compound  symmetry  system  theory  remark  result  experimental value
Hf6Ta2Si2GeC  C2  -  DFT (r2SCAN)  -  bulk elastic modulus 170 GPa  -
Hf4PdCu  P4/mmm  neutral interstitial hydrogen atom (H_i), 54-atom cell, from the pure elements  hybrid DFT (HSE06)  doubtful: it includes the strain energy of another functional's geometry  energy of formation -0.8 eV  -
Be2SnPbPAs3  P1  -  DFT (r2SCAN)  -  calculated band gap Eg 0.2 eV  -
Ca2BiF  P21/c  -  r²SCAN+SOC  doubtful: it includes the strain energy of another functional's geometry  ΔHf -2.2 eV atom⁻¹  -
CsMgTlCl6  P312  -  DFT (r2SCAN)  -  volume per atom 33 Å3/atom  -
TaIrO4  C2/m  (001) surface, 12.7 Å film  DFT (r2SCAN)  -  ionization potential (IP) 4.4 eV  -
In2Al3P2As3  C2  (100) slab, 9.1 Å film  r²SCAN+SOC  doubtful: it includes the strain energy of another functional's geometry  E_surf 1.1 J/m²  -
cubic BaF2  -  -  hybrid DFT (HSE06)  -  volume per atom 20 Å3/atom  volume = 19.86 Å³/atom (diffraction)
Sn2GeSe3  P3m1  (11-20) slab, 6.2 Å film  DFT-PBEsol  -  ionization potential (IP) 4.4 eV  -
HfSnS4  -  phosphorus-for-sulfur substitution (P_S) (next to 1 Hf and 2 Sn) in a sheet, 6.25% P  DFT (r2SCAN)  doubtful  ionization potential (IP) 6.8 eV  -
Ge2As2Te5  P-3m1  antimony-for-arsenic substitution (Sb_As), 1 in 8  revTPSS  -  calculated widest band gap in the vicinity of the Fermi level 0.334 eV; calculated energy gap between occupied and unoccupied states 0.334 eV  -
HfAsO4F  C2/m  neutral fluorine vacancy (V_F), 28-atom cell  DFT-PBEsol  -  M_tot per cell 1 μB; maximum site-projected spin moment 0.175 μB  -
zinc-blende GaN  F-43m  chromium-for-gallium substitution (Cr_Ga), 12.5% Cr  DD-RSH-CAM  -  M_tot per cell 3 μB; maximum site-projected spin moment 3.160 μB  -
Mg3MnO4  I4/mmm  (100) slab, 6.4 Å film  DFT-PBEsol  not the ground state  average DOS within approximately ±0.2 eV of the Fermi level 0.036 states/eV per atom; spin polarisation of the electronic states near the Fermi level 84.75 %; maximum site-projected spin moment 4.203 μB  -
CrPSe4  P-1  neutral interstitial lithium atom (Li_i), 36-atom cell  rVV10  doubtful: the moment doesn't fit the electron count, so bands are partly filled on this k-mesh  M_tot per cell 17.85 μB; maximum site-projected spin moment 2.931 μB  -
MgRuCoGe  F-43m  -  DFT-PBEsol  -  average DOS within approximately ±0.2 eV of the Fermi level 0.613 states/eV per atom; ⟨vF⟩ 4.124 10⁵ m/s; G_Hill 86.42 GPa; VRH Young's modulus 223.8 GPa; c11 291.4 GPa; c12 127.0 GPa  -
Al3B5N5P3  Cm  neutral aluminum vacancy (V_Al) (site 3 of 3), 32-atom cell  vdW-DF-cx  doubtful: the moment doesn't fit the electron count, so bands are partly filled on this k-mesh  M_tot per cell 0.836 μB; maximum site-projected spin moment 0.111 μB  -
Ti3CN2  P4/nmm  (001) slab, 12.7 Å film  hybrid DFT (HSE06)  -  calculated band gap Eg 0.0 eV  -
Rb4IrO4  C2/m  (010) slab, 12.9 Å film  HSE03  doubtful: it includes the strain energy of another functional's geometry  E_surf 0.5 J/m²  -
Ca2Cu3Zn  P6_3/mmc  (10-10) slab, 4.6 Å film  WC  -  average DOS within approximately ±0.2 eV of the Fermi level 0.465 states/eV per atom  -
LaPt4Al3  R-3m  zinc-for-aluminum substitution (Zn_Al) (8-fold site), 1 in 21  DFT (r2SCAN)  -  average DOS within approximately ±0.4 eV of the Fermi level 0.280 states/eV per atom  -
ordered Ta0.5Nb0.5P  C2  neutral niobium vacancy (V_Nb) (site 2 of 2), 36-atom cell, from the pure elements  r²SCAN+D3(BJ)-ATM  doubtful  energy of formation 4.9 eV  -
LiCd2GaS4  I-42m  Bi substituting for Cd, 1 in 8  TASK  -  M_tot per cell 1 μB; maximum site-projected spin moment 0.389 μB  -
BaCaMgAu2  I-4m2  neutral barium vacancy (V_Ba), 25-atom cell  DFT (r2SCAN)  -  average displacement of first-nearest-neighbor atoms away from the defect site 0.012 Å; displacement d_max of the most displaced host atom 0.355 Å  -
CaAl2O4  P2_1/m  tin-for-aluminum substitution (Sn_Al) (site 1 of 2), 1 in 8  AM05  -  M_tot per cell 0.968 μB; maximum site-projected spin moment 0.278 μB  -
NaCu4S4  P-3m1  -  r²SCAN+rVV10  -  average DOS within approximately ±0.4 eV of the Fermi level 0.261 states/eV per atom  -
Rh8Pt3  C2/m  -  AM05  -  average DOS within approximately ±0.4 eV of the Fermi level 1.544 states/eV per atom  -
NbMoHf2O8  C222  -  PET-OMat-S (machine-learned potential)  -  volume per atom 14 Å3/atom  -
Mn5B3  Fmmm  C substituting for B (10-fold site), 1 in 12  optPBE-vdW  -  average DOS within approximately ±0.4 eV of the Fermi level 0.870 states/eV per atom; spin polarisation of the electronic states near the Fermi level 26.62 %; M_tot per cell 25.82 μB; maximum site-projected spin moment 1.383 μB  -
AuCuIn4  P4/mmm  (101) surface, 14.8 Å film  EV93  -  calculated band gap Eg 0.0 eV  -
CoSi  R-3m  -  mBEEF  -  volume per atom 10 Å3/atom  -
ordered Hf0.5Ti0.5Ni4  P4/m  -  r²SCAN+rVV10  -  volume per atom 12 Å3/atom  -